DFT results

Calculations on trigonal Sc₃Zn₂Ge (P-3m1, no. 164) with r2SCAN meta-GGA yield a ρ_calc of 5.101 g/cm^3, a mean distance to the closest neighbouring atom of 2.785 Å, a lattice constant a of 4.685 Å, a unit-cell parameter c of 5.793 Å and a ⟨dNN⟩ (Ge site, 8-fold coordination) of 2.862 Å.
With PET-MAD-S 1.6 (machine-learned potential), we obtain for cubic ZrCu₂Sn (Fm-3m, no. 225) a minimum optical phonon frequency ω_min at the Γ point (imaginary modes negative) of 128.5 cm-1.
Calculations on tetragonal CdPbBi₂ (I-42d, no. 122) with PET-OMAD-S (machine-learned potential) yield a heat of formation of 0.2 eV atom⁻¹.
Calculations on LuAlO3 (R3c) with PET-OMat-S (machine-learned potential) yield a volume per atom of 10 Å³/atom.
With GGA-PBEsol, we obtain for hexagonal LiSrAs (P6₃/mmc, no. 194) (remark: doubtful) a static dielectric constant κ of 25.
Calculations on CdI2-type MnO₂ with PBEsol+SOC yield a maximum local spin moment of 2.825 μ_B and a largest absolute orbital contribution to an atom's magnetic moment of 0.018 μ_B. When MnO2 (rutile, P42/mnm) is measured, the ordered moment is 2.34 μB (for Mn, neutron scattering).
With HSE06 hybrid DFT, we obtain for trigonal ZrPt₂S₂Te₄ (P3m1, no. 156) (+0.75% (0001) biaxial strain) a calculated energy gap of 0.0 eV.
Calculations on orthorhombic Cu₂ZnHfS₂Te₂ (Fmm2, no. 42) (at p = 4 GPa) with r2SCAN meta-GGA yield a volume per atom of 22 Å³/atom.
Calculations on orthorhombic MnPt (Pmma, no. 51) with PBEsol+SOC (remark: not the ground state) yield a net spin moment of 2.1 μB per atom.
Calculations on epsilon-Fe with vdW-DF2 yield a minimum optical phonon frequency ω_min at the Γ point (imaginary modes negative) of 216.1 cm-1.
Calculations on rhombohedral In₆GaP₇ (R3m, no. 160) with GGA-PBEsol yield a directional harmonic mean hole mass ⟨1/mh*⟩⁻¹ of 0.130 m_0, a Voigt–Reuss–Hill shear modulus of 33.81 GPa, a Hill Young's modulus EH of 87.07 GPa, a stiffness matrix element C11 of 119.2 GPa and a stiffness matrix element C12 of 45.15 GPa.
With DFT-LDA, we obtain for Cs2InScS4 (P-3m1) a minimum optical phonon frequency ω_min at the Γ point (imaginary modes negative) of 47.69 cm-1.
Calculations on monoclinic HgZnSe₂ (Cm, no. 8) with r2SCAN+SOC yield a heat of formation of -0.6 eV atom⁻¹.
With optB86b-vdW, we obtain for rhombohedral Hf₃TaN₃ (R3m, no. 160) (at the lattice parameters of Hf₃ZrN₃) a N(E) within ~0.2 eV of EF of 0.458 states/eV per atom.
With DFT-LDA, we obtain for CaZr2Ir2 (I4/mmm) (-1.5% biaxial strain in the (001) plane) a N(E) within ~0.2 eV of EF of 0.691 states/eV per atom.
With r2SCAN meta-GGA, we obtain for cubic RbNbF₃ (Pm-3m, no. 221) (remark: doubtful: the cells may be in different spin or electronic states, so their differences needn't come from the stated change) a calculated energy gap of 0.0 eV.
With r2SCAN meta-GGA, we obtain for monoclinic YLuTa₂O₈ (C2, no. 5) a volume per atom of 12 Å³/atom.
Calculations on Ru3Pt2Ni (P4/mmm) (+0.75% biaxial strain in the (100) plane) with r2SCAN meta-GGA yield a minimum optical phonon frequency ω_min at the Γ point (imaginary modes negative) of 85.16 cm-1.
Calculations on tetragonal Be₂CdZn₂Te₅ (I-4m2, no. 119) with PET-MAD-S 1.6 (machine-learned potential) yield a Voigt–Reuss–Hill shear modulus of 25.66 GPa, a Hill Young's modulus EH of 65.32 GPa, a stiffness matrix element C11 of 87.76 GPa, a stiffness matrix element C12 of 18.02 GPa, a stiffness matrix element C13 of 36.44 GPa and a stiffness matrix element C33 of 74.60 GPa.
Calculations on rhombohedral CdSiF₆ (R-3, no. 148) with DFT-LDA yield a conduction-band effective mass of 0.59 m_0.
With r2SCAN meta-GGA, we obtain for orthorhombic InGa₂AlAs₄ (Pmm2, no. 25) (-0.8% (001) biaxial strain) an E(ε) − E(0) of 1.072 meV per atom and an average in-plane stress (tensile positive) of -0.899 GPa.
With GGA-PBEsol, we obtain for InGa2Sb3 (C2221) (remark: without LO-TO splitting) a highest phonon wavenumber at q = 0 (without LO–TO splitting) of 213 cm-1.
With GGA-PBEsol, we obtain for CrB-type ScSi (Cmcm, no. 63) (at p = 5 GPa) a N(E) within ~0.2 eV of EF of 0.504 states/eV per atom and a Fermi-surface average of vF of 4.401 10⁵ m/s.
Calculations on orthorhombic HfTaSi (Fmmm, no. 69) with GGA-PBEsol yield a N(E) within ~0.2 eV of EF of 0.545 states/eV per atom, a Voigt–Reuss–Hill shear modulus of 123.0 GPa, a Hill Young's modulus EH of 302.1 GPa, an unscreened plasma energy averaged over polarisation directions of 3.988 eV, an orientationally averaged ρλ figure of merit of 14.13 10⁻¹⁶ Ω m² and a total energy with respect to the P4/nmm structure of -7.61 meV per atom.